Calculated properties

B3LYP+SOC run on UNi5 (F-43m) finished: volume per atom = 13.1 Å³ per atom
DFT-PBEsol run on AuGeBi (P3m1) finished: volume per atom = 23.1 Å³ per atom
DFT-PBEsol run on MoCl3 (Pm-3m) finished: volume per atom = 26.3 Å³ per atom [measured: MoCl3 (C2/c): volume 22.32 Å³/atom (diffraction)]
hybrid DFT (HSE06) run on KAuPSe3 (C2/m), under uniaxial strain of -1.2% in the [100] direction finished: volume per atom = 28.5 Å³ per atom
GFN1-xTB (tight binding) run on In5GaN5As (Cm) finished: volume per atom = 17.7 Å³ per atom
DFT (r2SCAN) run on TaMoRuCo5 (Pmm2) finished: volume per atom = 12.0 Å³ per atom
DFT (r2SCAN) run on Nb3Mo2Cu2 (R3m), at a pressure of 1.5 GPa finished: volume per atom = 15.8 Å³ per atom
rigid-ion Morse (force field) run on Ca2SnO4 (Pbam) finished: volume per atom = 13.2 Å³ per atom [measured: volume 13.02 Å³/atom (diffraction)]
DFT-PBEsol run on Hg2CdSeTe2 (P3m1) finished: volume per atom = 32.4 Å³ per atom
DFT (r2SCAN) run on Ti3CrC4 (Cmmm) finished: volume per atom = 9.8 Å³ per atom
PET-OMat-S (machine-learned potential) run on ordered Mo0.5W0.5Cr2 (Pmma) finished: volume per atom = 13.1 Å³ per atom
PBEsol+D3(BJ) run on AuZn2Ga (P4/mmm) finished: volume per atom = 14.9 Å³ per atom